* ScN [Fm-3m], at 16 GPa: GGA-PBEsol lattice parameter a 4.369 angstrom, theoretical density 4.696 g cm⁻³, average nearest-neighbor distance ⟨d_NN⟩ 2.184 angstrom, average nearest-neighbor distance at the 6-coordinate N site 2.184 angstrom [measured: ScN (Fm-3m) at ambient pressure: a = 4.498 Å (powder X-ray diffraction); ScN (NaCl type, Fm-3m) at ambient pressure: density = 4.34 g/cm³ (298 K)]
* delta-TiH2 [Fm-3m], -1.5% (110) biaxial strain: PET-OMat-S (machine-learned potential) (remark: without LO-TO splitting) highest phonon wavenumber at q = 0 (without LO–TO splitting) 1300 cm^-1
* TaW2ReS8 [Pmm2]: PBE+D3(BJ) average DOS within approximately ±0.4 eV of the Fermi level 0.350 states/eV per atom
* SnTi3O8 [P-4]: BLYP volume per atom 25.8 A^3/atom
* 2H-CuGaO2 [P63/mmc], +0.8% (0001) biaxial strain: MACE-MPA-0+D3(BJ) (machine-learned potential) softest optical mode frequency at q = 0 (negative if unstable) 45.83 cm^-1
* LaIr3Ge2 [P6/mmm], +1.5% uniaxial strain along [1-100]: AM05 calculated band-gap energy 0.00 eV
* Au3PdCu4Sn4 [Amm2], -1.5% uniaxial strain along [100]: GGA-PBEsol average DOS within approximately ±0.4 eV of the Fermi level 0.297 states/eV per atom, uniaxial normal stress (compression negative) -2.162 GPa
* BaFI [F-43m], at 4 GPa: LDA (remark: without LO-TO splitting) highest phonon wavenumber at q = 0 (without LO–TO splitting) 158 cm^-1
* CoRhS2Br2, 2D form, fixed CoCrS2Br2 cell: revPBE average DOS within approximately ±0.2 eV of the Fermi level 0.298 states/eV per atom
* Li3CuB4C4 [P2/m], -1.5% strain applied along the [001] axis: GGA-PBE largest B–ligand distance in the first coordination shell 1.600 angstrom, mean transverse strain ε_trans 0.247 %
* tetragonal rutile SnO2, +1.5% [001] uniaxial strain, lateral dimensions fixed: CHGNet 0.3.0+D3(BJ) (machine-learned potential) elastic strain energy 2.835 meV per atom, uniaxial normal stress (compression negative) 4.551 GPa
* cubic Mg2Sn: GGA-PBEsol volume per atom 25.5 A^3/atom [measured: volume = 25.73 Å³/atom (diffraction)]